Calculated properties

DFT (PBE) gives Nb₃VCN₃ (Pmm2, No. 25) (uniaxial strain ε = -1% along [010]) a lattice constant a of 3.092 Å, a lattice constant b of 4.331 Å, a lattice constant c of 6.225 Å, a density of 7.644 g/cm³, a mean distance to the nearest neighbour of 2.128 Å and a shortest distance from Nb to its first shell of neighbours of 2.151 Å.

DFT (PBE) gives Ba₃Co₄Sn₄ (I4̄3m, No. 217) a lattice constant a of 8.085 Å.

DFT (PBE) predicts that Ga₂AlNP₂ (Imm2, No. 44) (pressure: 20 GPa) has a lattice constant a of 3.516 Å, a lattice constant b of 3.548 Å, a lattice constant c of 14.19 Å, a density of 4.549 g/cm³, a mean distance to the nearest neighbour of 2.078 Å and a shortest distance from P to its first shell of neighbours of 2.214 Å.

DFT (PBEsol) predicts that In₂Ga₂SbBi₃ (Pm, No. 6) has a lattice constant a of 4.750 Å, a lattice constant b of 4.784 Å, a lattice constant c of 9.506 Å, a density of 8.592 g/cm³, a mean distance to the nearest neighbour of 2.960 Å and a β of the conventional cell of 90.14 °.

DFT (PBE) predicts that SnHfSiO₆ (P2, No. 3) has a lattice constant a of 5.635 Å, a lattice constant b of 6.356 Å, a lattice constant c of 5.740 Å, a density of 3.811 g/cm³ and a mean distance to the nearest neighbour of 1.770 Å.

DFT (PBEsol) gives GaB₃As₂Sb₂ (P3m1, No. 156) (pressure: 8 GPa) a lattice constant a of 3.577 Å, a lattice constant c of 12.04 Å, a density of 6.168 g/cm³, a mean distance to the nearest neighbour of 2.129 Å, a shortest distance from Ga to its first shell of neighbours of 2.318 Å and a longest distance from Ga to its first shell of neighbours of 2.543 Å.

r2SCAN meta-GGA gives LiAsF6 (R-3) (-1.6% biaxial strain in the (0001) plane) (remark: doubtful: two programs disagree under PBEsol) a lattice constant a of 4.810 Å. Experimentally, unstrained LiAsF6 (R-3) has a = 5.016, c = 13.028 Å (powder XRD).

DFT (PBEsol) gives LaYB₆C₆ (R3m, No. 160) a lattice constant a of 6.133 Å, a lattice constant c of 12.47 Å, a density of 4.473 g/cm³, a mean distance to the nearest neighbour of 1.666 Å, a shortest distance from C to its first shell of neighbours of 1.516 Å and a longest distance from C to its first shell of neighbours of 1.607 Å.

r2SCAN+rVV10 predicts that Ge₂InSbTe₅ (P3m1, No. 156) (uniaxial strain ε = -1.6% along [11̄00]) has a lattice constant a of 4.163 Å, a lattice constant c of 17.53 Å, a density of 6.367 g/cm³, a mean distance to the nearest neighbour of 2.886 Å, a shortest distance from In to its first shell of neighbours of 2.883 Å and a longest distance from In to its first shell of neighbours of 3.099 Å. Experimentally, unstrained Ge2InSbTe5 (trigonal, P-3m1) has a density of 6.4356 g/cm³ (X-ray density from lattice parameters).

PBE+U predicts that CaYCr₂O₆ (Pmn2₁, No. 31) has a lattice constant a of 7.597 Å, a lattice constant b of 5.530 Å and a lattice constant c of 5.307 Å.

DFT (PBE) predicts that V₂Co₉Ni₁₂C₆ (Fm3̄m, No. 225) has a lattice constant a of 10.30 Å.

DFT (PBEsol) predicts that CsRbGa6 (Cm) has a lattice constant a of 16.33 Å, a lattice constant b of 6.337 Å, a lattice constant c of 12.68 Å, a density of 5.247 g/cm³, a mean distance to the nearest neighbour of 2.816 Å and a β of the conventional cell of 112.8 °.